Calculated properties

- Al3GaN4 (Cm), under biaxial strain of -1.5% in the (001) plane, other dimensions fixed: optB86b-vdW calculated smallest direct gap 3.812 eV; vs measured: Al0.75Ga0.25N (alloy, wurtzite, P63mc): band gap = 5.25 eV (film, 300 K, deep-UV photoluminescence)
- K2SO4 (sulfate of potash) (I4/mmm): DFT-HSE06 calculated smallest direct gap 2.801 eV
- NaCl-type sodium bromide, at 1.5 GPa: DFT (LDA) calculated smallest direct gap 4.237 eV; vs measured: NaBr (Fm-3m) at ambient pressure: band gap = 7.1 eV
- CaV2O6 (C2/m), -4.5% biaxial strain in the (001) plane, other dimensions held: TASK calculated smallest direct gap 3.650 eV
- BeCd4Te5 (R3m): DFT-r2SCAN calculated smallest direct gap 1.383 eV
- ZnSnP2 (P-4m2), at 8 GPa: GW (G0W0 from HSE06) calculated smallest direct gap 1.843 eV; vs measured: ZnSnP2 (chalcopyrite, I-42d) at ambient pressure: band gap = 1.45 eV
- MgZnO2 (P3m1): WC calculated smallest direct gap 1.770 eV; vs measured: MgZnO2 (alloy, P63mc): band gap = 4.5 eV (film)
- RbK2InCl4 (P2/m), -0.75% biaxial strain in the (001) plane: DFT-HSE06 calculated smallest direct gap 4.399 eV
- In2GeCl2Br2 (Immm): r2SCAN+rVV10 calculated smallest direct gap 2.055 eV
- ZrSn2Se6 (R-3), (0001)-plane biaxial strain: -1.2%: HSE06+D3(BJ) calculated smallest direct gap 1.162 eV, energy relative to the unstrained cell 2.835 meV/atom, mean in-plane stress, positive in tension -1.578 GPa
- Ca3SSe2 (P-3m1), on the lattice of Sr3SSe2: DFT-HSE06 calculated smallest direct gap 3.511 eV
- Al2Be2Si2P5N (P1): DFT-HSE06 calculated smallest direct gap 1.837 eV
- AlSc3N4 (Cmmm): DFT-HSE06 calculated smallest direct gap 1.321 eV
- Ga7PAs6 (R3m): DFT (LDA) calculated smallest direct gap 0.424 eV
- cubic disodium tungstate: DFT-r2SCAN calculated smallest direct gap 5.621 eV
- Cd3BeS2Se2 (R3m): DFT-HSE06 calculated smallest direct gap 1.835 eV
- In2CsRbSe4 (P-6m2): r2SCAN+D3(BJ)+SOC calculated smallest direct gap 1.755 eV
- Ga4AsSb3 (P-4m2): DFT-HSE06 calculated smallest direct gap 0.696 eV; vs measured: GaAs0.25Sb0.75 (alloy, F-43m): band gap = 0.68 eV (polycrystal, 300 K, optical)
- Mg2Cd3Se5 (I-4m2), +1% biaxial strain in the (001) plane, other dimensions held: DFT-HSE06 calculated smallest direct gap 2.180 eV
- Ga7P3As2Sb2 (R3m), shear strain of +1.2% between the [11-20] and [0001] directions: HISS calculated smallest direct gap 0.684 eV, energy relative to the unstrained cell 0.473 meV/atom, shear stress 0.547 GPa
- Tl3TeBr (C2/m), under biaxial strain of +3% in the (100) plane, other dimensions fixed: DFT (LDA) calculated smallest direct gap 0.588 eV
- SrGeSSe (P4/mmm): MS0 calculated smallest direct gap 0.745 eV
- BiMgCaBr (R-3m), in the unit cell of CaMgBiI: DFT (LDA) calculated smallest direct gap 1.280 eV
- InCd2AuS4 (I-42m): DFT-HSE06 calculated smallest direct gap 1.126 eV